AgCu(SeO4)2 [P-1, #2] was studied in r2SCAN+U, where its site moments (Ag) equals 0.49 μB and its site moments (Cu) equals -0.74 μB.
Sc5Si2Te [I4/mcm, #140] was studied in r²SCAN, where its site moments (Si) equals -0.04 μB.
Zr2CuAl3 [P63/mmc] was studied in r²SCAN, where its site moments (Zr) equals 0.43 μB.
CrFeAlB2 [Amm2, #38] was studied in r²SCAN, where its site moments (Cr) equals -0.42 μB and its site moments (Fe) equals 1.52 μB.
Within r2SCAN+U, Ba2NiPtO6 [Fm-3m, #225] is found to have a site moments (Ni) of 1.74 μB, a site moments (Pt) of 0.62 μB and a site moments (O) of 0.21 μB.
Within r2SCAN+U+rVV10, Tl2CrCl6 [Fm-3m, #225] is found to have a site moments (Tl) of -0.09 μB, a site moments (Cr) of 2.45 μB and a site moments (Cl) of -0.08 μB.
Within r²SCAN, Mn2Cu4InSn [R-3m, #166] is found to have a site moments (Mn) of 3.96 μB and a site moments (In) of -0.04 μB.
Within r2SCAN+rVV10, KIrCl6 [F-43m, #216] is found to have a site moments (Ir) of 0.91 μB and a site moments (Cl) of 0.11 μB.
MnCo3 [P4/mmm, #123] was studied in r²SCAN, where its site moments (Mn) equals 3.36 μB. As measured, Co0.75Mn0.25 (alloy, Fm-3m) has an ordered moment of 0.21 μB (for Mn, average moment).
FeCo7 [R-3m, #166] was studied in r²SCAN, where its site moments (Fe) equals 2.95 μB.
VFe3 [Fm-3m, #225] was studied in r²SCAN, where its site moments (V) equals -1.65 μB.
Fe2Rh3Pd3 [Pmmm, #47] was studied in r²SCAN, where its site moments (Fe) equals 3.45 μB.
Within r²SCAN, ThPa2O6 [P-3m1] is found to have a site moments (Th) of 0.04 μB and a site moments (Pa) of 0.68 μB.
CrAmI6 [C2/m, #12] was studied in r2SCAN+U+rVV10, where its site moments (Cr) equals 3.26 μB and its site moments (Am) equals 6.06 μB.
Fe2NiB2 [P4/mbm, #127] was studied in r²SCAN, where its site moments (Fe) equals 2.30 μB, its site moments (Ni) equals 0.55 μB and its site moments (B) equals -0.05 μB.
Fe6GeSi [P4/mmm, #123] was studied in r²SCAN, where its site moments (Ge) equals -0.07 μB and its site moments (Si) equals -0.09 μB.
Within r²SCAN, La3ZnIn [Cmcm] is found to have a site moments (Zn) of -0.04 μB.
CsCu2TcCl8 [C2/m] was studied in r2SCAN+U+rVV10, where its site moments (Cu) equals -0.22 μB and its site moments (Tc) equals 1.97 μB.
Within r²SCAN, CsNiPu2S4 [Cmcm] is found to have a site moments (Ni) of -0.88 μB and a site moments (Pu) of 4.71 μB.
Within r2SCAN+U, CdInNpBr6 [P-31c, #163] is found to have a site moments (Np) of 3.78 μB.
Within r2SCAN+rVV10, Y6CoI10 [P-1] is found to have a site moments (Co) of -0.50 μB.
Within r²SCAN, Rb2Mg3NpF12 [R-3m] is found to have a site moments (Np) of 2.66 μB.
Bi3NiMn2O9 [C2/c] was studied in r2SCAN+U, where its site moments (Ni) equals 1.63 μB and its site moments (Mn) equals 3.15 μB.
C4H14F6N2O6P2U2 [P21/c] was studied in r2SCAN+rVV10, where its site moments (U) equals 1.65 μB.
Within r2SCAN+U, K2MnU3O11 [R-3c] is found to have a site moments (Mn) of 4.28 μB and a site moments (U) of 0.05 μB.
Within r²SCAN, EuGe2O5 [C2/c, #15] is found to have a site moments (Eu) of 6.62 μB.
Within r²SCAN, Ti5Ru4Ir [P4/mmm, #123] is found to have a site moments (Ir) of 0.17 μB.
Sc2ZrNi9 [P63/mmc] was studied in r²SCAN, where its site moments (Sc) equals -0.05 μB and its site moments (Zr) equals -0.06 μB.
Within r²SCAN, Sr2La4Mg2RuO12 [I4/mmm, #139] is found to have a site moments (Ru) of 1.08 μB.
Na3Y2MnS6 [C2/m, #12] was studied in r²SCAN, where its site moments (Mn) equals 3.80 μB.
Within r²SCAN, Fe2Pt [Immm] is found to have a site moments (Fe) of 3.13 μB and a site moments (Pt) of 0.44 μB.
BiAmO2Cl2 [P4mm, #99] was studied in r²SCAN, where its site moments (Am) equals 5.47 μB.